DFT results

| formula | symmetry | system | theory | atomic volume [Å3/atom] | measured |
|---|---|---|---|---|---|
| orthorhombic PbTi₂O₅ | Pmmn | P = 3 GPa | PET-MAD-S 1.6+D3(BJ) (machine-learned potential) | 11.7 | - |
| ZnHgGe2O6 | R3 | - | SevenNet-l3i5+D3(BJ) (machine-learned potential) | 10.4 | - |
| TlInBi2O8 | C2/m | - | BEEF-vdW | 16.9 | - |
| monoclinic ordered K₀.₅Na₀.₅InI₂ | P2/m | - | DFT (PBEsol) | 39.2 | - |
| delafossite CuInO₂ | R3̄m | under uniaxial strain of -0.5% in the [0001] direction | DFT (r2SCAN) | 13.7 | unstrained CuInO2 (R-3m): volume 13.60 Å³/atom (diffraction) |
| TaPt2Se5Te | Cm | - | HSE06+D3(BJ) | 20.9 | - |
| monoclinic Pb₆Se₃S₂ | C2/m | - | hybrid DFT (HSE06) | 29.5 | - |
| orthorhombic InBPSb | Pmm2 | - | DFT (LDA) | 20.1 | - |